DFT results

Task: estimate the PBE result for tetragonal Al3RhRu5Ti3 (P4mm) (uniaxial [100] strain of +4.5%).
Answer: atomic volume 14.4 Å3/atom

As measured, unstrained KNbO3 (P4mm) has a volume of 12.98 Å³/atom (diffraction).
Task: estimate the PBEsol result for cubic potassium niobate (Pm-3m) ((110) in-plane biaxial strain of -2.25%).
Answer: atomic volume 12.5 Å3/atom

Task: estimate the SevenNet-0+D3(BJ) (machine-learned potential) result for monoclinic HfO8Ti2Zr (C2/m) ((100) in-plane biaxial strain of +0.5%).
Answer: atomic volume 11.7 Å3/atom

Task: estimate the PBE result for SnSi2Ge3 (P3m1) (+2% biaxial strain in the (0001) plane).
Answer: atomic volume 25.5 Å3/atom

Task: estimate the SevenNet-0 (machine-learned potential) result for monoclinic GeO8TiZr2 (Cm).
Answer: atomic volume 13.7 Å3/atom

Q: What does PBE give for rhombohedral Ba2LaO6Sb (R-3)?
A: The atomic volume is 16.5 Å3/atom.

Q: What does PET-MAD-S 1.6 (machine-learned potential) give for Na2NbNO6 (R32)?
A: The atomic volume is 14.2 Å3/atom.

When unstrained ZrAl3 (I4/mmm) is measured, the volume is 17.28 Å³/atom (diffraction).
Task: estimate the EAM (force field) result for tetragonal zirconium trialuminide ((001) in-plane biaxial strain of +3%).
Answer: atomic volume 18.5 Å3/atom